First-principles data

Q: What does HSE06 give for Y2GeSe (space group R-3m)?
A: The calculated band gap E_g is 0.00 eV.

Task: estimate the HSE06 result for Ba2In2O5 (space group I4122).
Answer: calculated band gap E_g 1.60 eV
When Ba2In2O5 (Ima2) is measured, the optical gap is 2.94 eV (at an unstated temperature, by diffuse reflectance spectroscopy, on a polycrystal).

Q: What does r2SCAN give for SrCuSi (space group P213)?
A: The calculated band gap E_g is 0.00 eV.

Task: estimate the HSE06 result for Cd4Al6O13 (space group I-43m, cubic).
Answer: calculated band gap E_g 3.89 eV

Task: estimate the HSE06 result for Li2GeSe3 (space group P21/c, monoclinic).
Answer: calculated band gap E_g 2.43 eV

Q: What does HSE06 give for CuHgBe2GaTe5 (space group C2221, orthorhombic)?
A: The calculated band gap E_g is 1.44 eV.

Q: What does HSE06 give for AlGeTaO6 (space group P42nm, tetragonal)?
A: The calculated band gap E_g is 3.79 eV.

Task: estimate the r2SCANh result for In15GeIrSi7O40 (space group P1, triclinic).
Answer: calculated band gap E_g 1.83 eV

Task: estimate the HSE06 result for GaSe (space group P-62c, hexagonal).
Answer: calculated band gap E_g 2.07 eV
Experiment gives GaSe (hexagonal) a band gap of 2.1 eV (300 K, direct).

Q: What does HSE06 give for C8P4N12S8 (space group P-1, triclinic)?
A: The calculated band gap E_g is 4.37 eV.

Q: What does HSE06 give for Ca2BiSbO6 (space group R3)?
A: The calculated band gap E_g is 3.99 eV.

Q: What does r2SCANh give for Zn5AlV5O18(CO3) (space group P1, triclinic) (spin-unpolarized)?
A: The calculated band gap E_g is 3.43 eV.

Task: estimate the r2SCAN result for Tm4Si2O7S3 (space group I41/amd, tetragonal) (remark: 4f levels left out).
Answer: calculated band gap E_g 3.10 eV

Q: What does DD-r2SCANH with spin-orbit coupling give for CuAl3P2Se2 (space group P-4m2, tetragonal)?
A: The calculated band gap E_g is 2.05 eV.

Task: estimate the r2SCANh result for Na2BiCu4O8 (space group Ibam).
Answer: calculated band gap E_g 0.00 eV

Q: What does HSE06 give for CuReO4 (space group P2/c, monoclinic)?
A: The calculated band gap E_g is 0.75 eV.

Task: estimate the r2SCAN result for Ca2Zr4Ru3O2 (space group I4/mmm, tetragonal).
Answer: calculated band gap E_g 0.00 eV

Task: estimate the r2SCAN result for MgH2 (space group Fm-3m, cubic).
Answer: calculated band gap E_g 0.00 eV

Q: What does HSE06 give for RbTlMgSnO4 (space group I-4, tetragonal)?
A: The calculated band gap E_g is 4.09 eV.

Task: estimate the r2SCAN result for TiNbC2 (space group R-3m, rhombohedral).
Answer: calculated band gap E_g 0.00 eV

Q: What does HSE06 give for Te24O49 (space group P1)?
A: The calculated band gap E_g is 3.99 eV.

Q: What does PBEsol give for β-Nb2N (space group P-31m)?
A: The calculated band gap E_g is 0.00 eV.
When Nb2N (hexagonal, P63/mmc) is measured, the band gap is 0 eV (a metal, no gap).

Q: What does HSE06 give for Ta3N5 (space group Cmcm)?
A: The calculated band gap E_g is 2.26 eV.

Task: estimate the HSE06 result for LaY2Ag3F12 (space group P-6).
Answer: calculated band gap E_g 4.73 eV